DFT results

1. orthorhombic Cr<sub>7</sub>C<sub>3</sub>: r²SCAN-L unit-cell edge length a 4.511 angstrom, cell parameter along the b axis 6.859 angstrom, unit-cell edge length c 12.090 angstrom [observed: a = 4.526, b = 7.01, c = 12.142 Å (diffraction, on the paper's own axes)]
2. WB<sub>4</sub> (P6<sub>3</sub>/mmc): DFT (LDA) unit-cell edge length a 2.916 angstrom, unit-cell edge length c 10.885 angstrom
3. CsCeCdSe<sub>3</sub> (Cmcm): optB88-vdW unit-cell edge length a 4.401 angstrom, cell parameter along the b axis 15.804 angstrom, unit-cell edge length c 11.425 angstrom [observed: a = 4.388, b = 15.758, c = 11.424 Å (153 K, diffraction, on the paper's own axes)]
4. Na2O2 (P-62m): DFT (r2SCAN) unit-cell edge length a 6.141 angstrom, unit-cell edge length c 4.424 angstrom [observed: a = 6.208, c = 4.46 Å (diffraction)]
5. CsYTe<sub>3</sub>O<sub>8</sub> (R-3): DFT (r2SCAN) unit-cell edge length a 7.341 angstrom, unit-cell edge length c 29.149 angstrom [observed: a = 7.377, c = 28.933 Å (298 K, diffraction)]
6. periclase (MgO): AM05 unit-cell edge length a 4.223 angstrom [observed: a = 4.21 Å (face-centered cubic, single crystal)]
7. Pb<sub>3</sub>BiV<sub>3</sub>O<sub>12</sub> (Cc): r²SCAN+D3 unit-cell edge length a 10.721 angstrom, cell parameter along the b axis 15.156 angstrom, unit-cell edge length c 9.280 angstrom, unit cell parameter beta 125.28 deg
8. LuRh<sub>2</sub> Laves phase: r²SCANh unit-cell edge length a 7.398 angstrom [observed: a = 7.404 Å (C15)]
9. Ti<sub>3</sub>AlC<sub>2</sub> (P6<sub>3</sub>/mmc): BEEF-vdW unit-cell edge length a 3.077 angstrom, unit-cell edge length c 18.646 angstrom [observed: a = 3.062, c = 18.544 Å (powder XRD)]
10. Bi<sub>2</sub>Hg<sub>3</sub>S<sub>2</sub>Cl<sub>8</sub> (C2/m): DFT (r2SCAN) unit-cell edge length a 13.111 angstrom, cell parameter along the b axis 7.505 angstrom, unit-cell edge length c 9.388 angstrom, unit cell parameter beta 117.16 deg [observed: a = 12.938, b = 7.383, c = 9.261 Å (on the paper's own axes)]
11. orthorhombic AgNbO<sub>3</sub> (Pbcm): DFT (PBE) unit-cell edge length a 5.646 angstrom, cell parameter along the b axis 5.713 angstrom, unit-cell edge length c 15.653 angstrom [observed: a = 5.546, b = 5.603, c = 15.636 Å (292 K, diffraction, on the paper's own axes)]
12. chalcopyrite AgInSe2 (I-42d): DFT (r2SCAN) unit-cell edge length a 6.156 angstrom, unit-cell edge length c 11.858 angstrom [observed: a = 6.102, c = 11.69 Å (chalcopyrite, 298 K)]
13. Be2C (Fm-3m): DFT (r2SCAN) unit-cell edge length a 4.321 angstrom [observed: a = 4.34 Å (CaF2 type)]
14. AlB2-type VB<sub>2</sub> (P6/mmm): SCAN unit-cell edge length a 2.977 angstrom, unit-cell edge length c 3.015 angstrom [observed: a = 2.998, c = 3.056 Å (C32, V-rich)]
15. Cs<sub>3</sub>As (P6<sub>3</sub>cm): r²SCAN-L unit-cell edge length a 10.834 angstrom, unit-cell edge length c 11.214 angstrom [observed: a = 10.783, c = 11.147 Å (293 K, diffraction)]
16. Mo<sub>2</sub>S<sub>3</sub> (P2<sub>1</sub>/m): BEEF-vdW unit-cell edge length a 6.189 angstrom, cell parameter along the b axis 3.213 angstrom, unit-cell edge length c 8.723 angstrom, unit cell parameter beta 102.82 deg